| Formula | Space group | Functional | Volume [Å³ per atom] | measured |
|---|---|---|---|---|
| CoNb₃Se₈ | P2/m | r2SCAN+rVV10 | 22 | - |
| C14 SrMg₂ | P6₃/mmc | r²SCAN | 31 | volume = 31.40 Å³/atom (diffraction) |
| Th(HF)(HNO₃)₁₅(XeF₂)₁₄(NO₃)XeF₃ | Cm | r2SCAN+D4 | 14 | - |
| zinc blende magnesium sulphide | - | r2SCANh | 23 | MgS (Fm-3m): volume = 17.61 Å³/atom (diffraction) |